DFT results

With PBE+D3(BJ), we obtain for SnReS2Se2 [P3m1] an electronic density of states at the Fermi level N(EF) of 0.487 states/eV per atom. Calculations on In2Ga5P7 [R3m] (+1.5% strain applied along the [1-100] axis) with DFT-PBEsol yield an a-axis length of 3.970 Å, a length of lattice vector c of 67.50 Å, a crystal density of 4.342 g/cc, a mean nearest-neighbour (NN) spacing of 2.376 Å, a shortest center-to-vertex distance in the In coordination polyhedron of 2.479 Å and a maximum distance from In to its first-shell neighbors of 2.538 Å. With PET-MAD-S 1.6 (machine-learned potential), we obtain for orthorhombic lanthanum orthotantalate (+1.5% (001) biaxial strain) a strain energy of 4.348 meV atom⁻¹ and an average in-plane stress (σxx + σyy)/2 (tensile > 0) of 3.384 GPa. With LAK, we obtain for elemental sulfur (S) [C2/m] (at p = 4.5 GPa) (remark: doubtful: it includes the strain energy of another functional's geometry) a H − H(P3221) of 592.1 meV atom⁻¹. With HSE06@PBE, we obtain for Ge5HfN8 [F-43m] a calculated bandgap energy of 2.54 eV. With LDA (VWN), we obtain for hexagonal delafossite ScCuO2 (at p = 3 GPa) an effective mass of electrons of 1.08 m₀. Calculations on Hg2SSe [P3m1] with DFT-PBEsol yield a ΔEf of -0.18 eV per atom. Calculations on brookite (titanium(IV) oxide) (+0.8% (010) biaxial strain) with MACE-MPA-0+D3(BJ) (machine-learned potential) yield an atomic volume of 10.9 Å³/atom. Measurements on unstrained TiO2 (Pbca) find a volume of 10.72 Å³/atom (diffraction). Calculations on Hf2Si2PI [P4mm] (-1% uniaxial strain along [001]) with DFT-PBEsol yield an a-axis length of 3.567 Å, a length of lattice vector c of 8.764 Å, a crystal density of 8.502 g/cc, a mean nearest-neighbour (NN) spacing of 2.661 Å, a shortest center-to-vertex distance in the P coordination polyhedron of 2.652 Å and a maximum distance from P to its first-shell neighbors of 2.652 Å. With PBE+D3(BJ), we obtain for W2MoS4Se2 [Cm] an a-axis length of 12.54 Å, a lattice constant b of 3.199 Å, a length of lattice vector c of 9.581 Å, a crystal density of 7.569 g/cc, a mean nearest-neighbour (NN) spacing of 2.429 Å and an angle between the a and c axes of the conventional cell of 121.1 degrees. Calculations on Eu2STe [P4/mmm] with DFT-PBE yield a Debye temperature from elastic constants of 224.7 K. Calculations on Mg2CdO3 [P-3m1] with DFT (LDA) (remark: doubtful) yield a hole conductivity effective mass (directional harmonic mean) of 0.971 m₀.